{"compound": "BiCo3O8", "space_group": "P21", "method": "r²SCAN+U", "average volume per atom [Å^3/atom]": 11.7}
{"compound": "YbPo", "space_group": "No. 225", "method": "r²SCAN+rVV10", "volume-specific absorption cross-section σ_abs/V of a small sphere in H₂O (400–700 nm) [μm²/μm³]": 4.2, "volume-specific absorption cross-section σ_abs/V of a small sphere in H₂O (700–1350 nm) [μm²/μm³]": 5.8}
{"compound": "lutetium tantalum boride LuTaB4", "space_group": "No. 71", "method": "r2SCAN meta-GGA", "bandwidth of hyperbolic dispersion [eV]": 0.00, "average imaginary part of the interband relative permittivity (800–2500 nm)": 32}
{"compound": "BaSn5Te6", "space_group": "C2/m", "method": "r²SCAN+rVV10", "calculated electronic band gap [eV]": 0.58}
{"compound": "thulium sulfide Tm10S19", "space_group": "No. 86", "method": "r2SCAN meta-GGA", "electron effective mass [m₀]": 0.38}
{"compound": "Ta2CrMn3 intermetallic", "space_group": "No. 166", "method": "r2SCAN meta-GGA", "magnetization [T]": 0.64, "spin polarisation at the Fermi level [%]": 43}
{"compound": "dicesium trisulfide", "space_group": "No. 36", "method": "GW (G0W0 from r²SCAN)", "calculated E_g (direct) [eV]": 3.44, "VBM quasiparticle weight Z": 0.77, "renormalisation factor Z at the conduction-band minimum": 0.79, "calculated band gap with SOC [eV]": 3.39, "calculated direct gap E_g,dir with spin-orbit coupling included [eV]": 3.44}
{"compound": "C6H20N2O8P2", "space_group": "No. 14", "method": "r²SCAN+rVV10", "⟨q_Bader⟩(C) [e]": 0.11, "⟨q_Bader⟩(H) [e]": 0.30, "⟨q_Bader⟩(P) [e]": 3.87, "⟨q_Bader⟩(O) [e]": -1.52, "⟨q_Bader⟩(N) [e]": -1.18}
{"compound": "cadmium dihydroxide", "space_group": "No. 164", "method": "r²SCAN+rVV10", "G-modulus [GPa]": 26.5, "Young modulus [GPa]": 68.7, "Poisson coefficient": 0.29, "mass density [g/cm³]": 5.01, "bulk modulus −V(∂P/∂V) [GPa]": 50.7, "universal anisotropy index A^U": 0.54, "observed": "density 4790 kg/m³ (trigonal, 288 K), bulk modulus 37.6 GPa (powder, 300 K, X-ray diffraction in a diamond anvil cell)"}
{"compound": "Ce7Pt3", "space_group": "P63mc", "method": "r2SCAN meta-GGA", "average volume per atom [Å^3/atom]": 28.5}
{"compound": "C18H16Cl2N2O2", "space_group": "No. 2", "method": "r²SCAN+rVV10 shifted to the HSE06 gap", "n (λ = 589 nm, E at 40° to b)": 1.66, "index of refraction at 19° to the a-axis for a wavelength of 589 nm": 1.81, "n (λ = 589 nm, E at 44° to c)": 1.93}
{"compound": "magnesium wolframate", "space_group": "No. 60", "method": "r2SCAN meta-GGA", "splitting of the top two valence bands [eV]": 0.06}
{"compound": "Hf2ZrCo3 intermetallic", "space_group": "No. 65", "method": "r2SCAN meta-GGA", "Hf 5d orbital occupancy per atom": 3.2, "DOS-weighted average of E − E_F over occupied Hf 5d states [eV]": -2.59, "Zr 4d orbital occupancy per atom": 3.2, "DOS-weighted average of E − E_F over occupied Zr 4d states [eV]": -2.51, "Co 3d orbital occupancy per atom": 7.7, "DOS-weighted average of E − E_F over occupied Co 3d states [eV]": -2.50}
{"compound": "ThFeAsN", "space_group": "No. 129", "method": "r2SCAN meta-GGA", "electron effective mass [m₀]": 0.72}
{"compound": "zirconium cobalt carbide Zr8Co2C", "space_group": "No. 12", "method": "r2SCAN meta-GGA", "resistivity–mean free path product along the worst axis [×10⁻¹⁶ Ω m²]": 35.1}
{"compound": "BaIrIn3 intermetallic", "space_group": "No. 62", "method": "r2SCAN meta-GGA", "N(E_F) including spin-orbit coupling [per eV per atom]": 0.54}